Calculated properties

crystal	space group	method	volume [Å³/atom]	expt.
CsF	No. 194	LDA	30	CsF (Fm-3m): volume = 27.11 Å³/atom (diffraction)